Simulation summary

BiRh6Mg5 [Cmmm], (010) slab, 19.8-Å-thick slab
functional: r2SCAN+SOC
work function: 4.3 eV

Ag3Co5 [Imm2], (100) slab, 6.6-Å-thick slab
functional: GGA-PBEsol
net spin moment: 1.1 μB/atom

Mo2Nb2O11 [R-3m], two-dimensional crystal, 1-layer-thick film
functional: MS2
ionization energy: 8.9 eV

Ga2Ti6N [P4/mmm], V_Ga^{0} center, calculated in a cell of 36 atoms
functional: r²SCAN
density of electronic states g(E) within roughly 0.4 eV on either side of the Fermi level: 0.945 states/eV per atom

RbP2H3O6 [P-1], Se_P center (site 2 of 2), 1 out of 4
functional: r2SCAN+rVV10
computed maximum gap around the Fermi energy: 2.094 eV
computed occupied-unoccupied gap: 2.094 eV

Cr5MgTe6Se2 [R3m]
functional: SevenNet-0 (machine-learned potential)
volume: 26 Å3/atom

ordered AlSb0.75P0.25 [P-43m]
functional: GGA-PBEsol
remark: doubtful
ε(0): 13

NiSeS [P2_13], Co_Ni center, 1 out of 8
functional: optB88-vdW
remark: doubtful: it includes the strain energy of another functional's geometry
substitutional energy: -0.3 eV

GaCs3F6 [R-3]
functional: HSE
volume: 21 Å3/atom
experiment: GaCs3F6 (Fm-3m): volume 21.08 Å³/atom (diffraction)

Co2PbF6 [P-31m], Pb_i^{0} center, calculated in a cell of 27 atoms
functional: MVS
net μ_spin per cell: 18 μ_B
highest spin magnetic moment among all atomic sites: 2.767 μ_B

Ge8SiC [Imm2]
functional: r²SCAN
density of electronic states g(E) within roughly 0.4 eV on either side of the Fermi level: 0.068 states/eV per atom

cinnabar-type cadmium telluride [P3_121], Mo_Cd center, 1 out of 12
functional: optB88-vdW
remark: doubtful: the moment doesn't fit the electron count, so bands are partly filled on this k-mesh
net μ_spin per cell: 2.111 μ_B
highest spin magnetic moment among all atomic sites: 1.987 μ_B